DFT results

BiInS3 in Pnma, (001) surface, 19.5 Å film / r2SCAN / theoretical smallest direct gap: 2.033 eV; vs expt.: BiInS3 (Pnma): band gap 1.3 eV (film, 500 nm, optical absorption)
Ga<sub>3</sub>Ni<sub>4</sub>Y<sub>2</sub>Si in No. 115, neutral Ni antisite on the Ga site (Ni<sub>Ga</sub>) (4-fold site), supercell size: 30 atoms, reference: pure elements / MACE-MPA-0 (machine-learned potential) / formation energy: 0.87 eV
Be<sub>3</sub>N<sub>2</sub>, thin (10-10)-oriented layer, ~7 Å thick / PBEsol / theoretical band gap: 2.84 eV
AgIn, (100) film, about 13 Å thick (on the ordered crystal's own axes), with Bi for the outermost In / HSE06 / theoretical band gap: 0.00 eV
delafossite ScCuO2 in R-3m, Ag substituting for Cu, 1 in 7 / DSH / theoretical widest gap near the Fermi level: 4.522 eV / theoretical gap between filled and empty levels: 4.522 eV; vs expt.: undoped ScCuO2 (3-layer polytype, R-3m): optical gap 3.88 eV (powder, UV-vis absorption spectra)
Bi<sub>2</sub>BaO<sub>6</sub> in No. 70, (010) surface plane, 6.1 Å thick film / optPBE-vdW / theoretical band gap: 1.30 eV; vs expt.: bulk Bi2BaO6 (P-31m): optical gap 1.93 eV (diffuse reflectance)
TiGaF6 in R-3, Co substituting for Ti, 1 in 4 / r2SCAN / lattice constant a: 5.049 Å / lattice constant c: 13.42 Å / mean distance from the doped site to its 6 nearest neighbours: 2.032 Å / change in volume per atom: -0.642 %
La3Fe2B2N3 in I4/mmm, (100) surface, 3.6 Å film / LDA / work function: 2.62 eV